Simulation summary

| Formula | Symmetry | System | Method | Result | measured |
|---|---|---|---|---|---|
| ordered GaP0.25As0.5Sb0.25 | P-42m, tetragonal | - | HSE06 hybrid DFT | theoretical band gap 0.90 eV | - |
| Ga4AlSb5 | I-4 | - | r2SCAN meta-GGA | hole mass (harmonic mean over directions) 0.093 m_e | - |
| MoAl2 | Pmmn | - | r2SCAN meta-GGA | volume 15.3 Å³ per atom | - |
| Ti4RuPd | P4/mmm, tetragonal | - | HSE06 hybrid DFT | volume 15.4 Å³ per atom | - |
| NaRhS2 | R-3m, rhombohedral | - | HSE06 hybrid DFT | formation energy -0.96 eV per atom | - |
| GaAl4P5 | I-4m2 | - | r2SCAN meta-GGA | hole mass (harmonic mean over directions) 0.339 m_e | - |
| PbTiO3 | Pm-3m, cubic | on the lattice of PbWO3 | HSE06 hybrid DFT | lowest optical phonon at the zone centre (negative if imaginary) -258.9 cm⁻¹ | - |
| Ga2AlN2Sb | Cm, monoclinic | - | PET-OMat-S (machine-learned potential) | volume 15.9 Å³ per atom | - |
| Nb2CSi | Imm2, orthorhombic | - | PET-MAD-S 1.6 (machine-learned potential) | bulk modulus 213 GPa | - |
| Sn3S5Se | P31m, trigonal | - | TASK | mean electron effective mass 0.46 electron masses | - |
| MgIn2SnAs4 | I-42m, tetragonal | +0.5% biaxial strain in the (001) plane | evGW0@r²SCAN | theoretical smallest direct gap 0.873 eV | - |
| SrTa2O6 | C2/m | - | MACE-MPA-0 (machine-learned potential) | volume 15.1 Å³ per atom | SrTa2O6 (Pnma): volume 13.12 Å³/atom (diffraction) |